Within r²SCAN, the (100) facet of Ni₂B (dinickel boride) in Cmce, no. 64 (no spin) is found to have a surface energy of 2.46 J/m2.
GaAsO₄ (gallium(III) arsenate) in Imma, no. 74 was studied in HSE06, where its formation energy equals -1.53 eV/atom. Measurements on GaAsO4 (P3121) find a formation enthalpy of -240.6 kcal/mol (298 K).
TiGeO₄ in P3₁21, no. 152 was studied in HSE06, where its volume equals 17.2 Å³/atom.
Within r²SCANh, LaNb₂O₆ in Pmma, no. 51 is found to have a calculated band gap of 0.00 eV.
Zn₅Ga₁₀Se₁₂S₈ in I4̄, no. 82 was studied in r²SCAN+rVV10, where its binding energy of a hydrogen-like donor equals 29.8 meV, its orbital radius of a hydrogen-like donor equals 25.5 Å and its static permittivity that screens a point charge equals 9.5.
Pb2MoO5 in C2/m was studied in r²SCAN, where its calculated least direct gap equals 3.33 eV.
GaN in Pbca was studied in r²SCAN, where its formation energy equals -0.63 eV/atom. Experimentally, GaN (P63mc) has a formation enthalpy of -130 kJ/mol (a quantity whose measured values have been debated).
Cu₈TiTe₄I₄ in F4̄3m, no. 216 was studied in GGA-PBEsol, where its density equals 6.24 g/cm³ and its energy above competing phases equals 49 meV/atom.
Pb₂O₃ (dilead trioxide) in P2₁/c, no. 14 was studied in r²SCAN, where its formation energy equals -1.10 eV/atom. When Pb2O3 (P21/c) is measured, the formation enthalpy is -491.7 kJ/mol (298 K).
NaSiNS in Pca2₁, no. 29 was studied in r²SCAN, where its hole self-trapping energy equals 0.26 eV and its depth of the self-trapped hole's level equals 1.24 eV.
LiMgOF in P6̄m2, no. 187 was studied in r²SCAN, where its shear modulus equals 49 GPa and its Young's modulus equals 127 GPa.
BSe (boron monoselenide) in R3̄m, no. 166 (start: r²SCAN) was studied in G₀W₀@r²SCAN, where its least direct gap by G0W0 from r2SCAN equals 4.33 eV and its excess of the least direct gap over the band gap by G0W0 from r2SCAN equals 1.29 eV.